Simulation summary

When MnGaGe (P4/nmm) is measured, the ordered moment is 1.66 μB (Cu2Sb type, for Mn, M(I) site) and the saturation magnetisation is 0.417 T (293 K). Within r2SCAN, the manganese gallium germanide MnGaGe (P4/nmm) is found to have a largest atom-resolved magnetic moment of 3.42 μ_B, a magnetization of 0.00 T, a magnitude of the spin polarisation of the Fermi-level density of states of 0.0 % and an energy of the lowest non-ferromagnetic order relative to the ferromagnetic state of -18 meV per magnetic atom.

Experimentally, WSe2 (P63/mmc) has a density of 9.2 g/cm³. Within optB86b-vdW, WSe2 (tungsten diselenide) (P-62c) is found to have a density of 8.80 g/cm³ and a formation energy with respect to competing phases of 14 meV per atom.

Experimentally, TiO2 (P42/mnm) has a volume of 10.41 Å³/atom (diffraction). rutile (titania) was studied in r2SCAN+rVV10, where its volume per atom equals 10.3 Å³ per atom.

Within r2SCAN, the Ba-Mg-Pt compound BaMgPt (Pnma) is found to have a calculated energy band gap of 0.00 eV.